DFT results

Compound  Space group  Case  experiment  Method  Result
Al1 C2 Ta2 Ti1  P3m1  -  -  PBEsol  lattice parameter along the a axis 3.084 Å; c lattice constant 18.71 Å; ρ 9.928 g cm⁻³; average nearest-neighbor distance 2.258 Å; minimum first-shell distance around Ta 2.138 Å; distance from Ta to its farthest first-shell neighbor 2.224 Å
Ag1 As1 Sr1  P6_3/mmc  -  a = 4.529, c = 8.291 Å (diffraction)  LDA  lattice parameter along the a axis 4.443 Å; c lattice constant 8.172 Å; ρ 6.427 g cm⁻³; average nearest-neighbor distance 2.803 Å
Nb2 S1 Se2 Te1  -  atomically thin sheet, uniaxial strain of +1% in the sheet plane, transverse to the shortest primitive vector  -  PBEsol  lattice parameter along the a axis 3.413 Å; b lattice parameter 6.044 Å; average nearest-neighbor distance 2.545 Å; vertical distance between the top and bottom atoms 3.469 Å; minimum first-shell distance around Nb 2.431 Å; distance from Nb to its farthest first-shell neighbor 2.811 Å
Ir1 Mn1  C2/m  biaxial ε_∥ = -0.75%, (001) plane  -  PBEsol  lattice parameter along the a axis 4.578 Å; b lattice parameter 2.663 Å; c lattice constant 4.489 Å; ρ 15.96 g cm⁻³; average nearest-neighbor distance 2.600 Å; minimum first-shell distance around Ir 2.600 Å